Calculated properties

CoHg22La6 [No. 225] was studied in DFT (PBE), where its unit cell dimension a equals 14.62 angstrom.

Within PBE+D3(BJ), α-quartz silica is found to have a volume of 12.6 Å³ per atom. In experiments on it, the volume is 12.57 Å³/atom (diffraction).

W2Sn2SeTe7 [P3m1] was studied in PW91, where its computed VBM–CBM gap equals 0.00 eV.

NbP (niobium phosphide) [No. 109] ((100)-plane biaxial strain: +0.75%) was studied in DFT (PBE) (remark: without LO-TO splitting), where its ω_max(Γ) equals 380 cm-1. Experiment gives unstrained NbP (non-centrosymmetric body-centred tetragonal (NbAs type), I41md) a highest zone-centre phonon of 389.2 cm⁻¹ (single crystal, 300 K, polarized micro-Raman).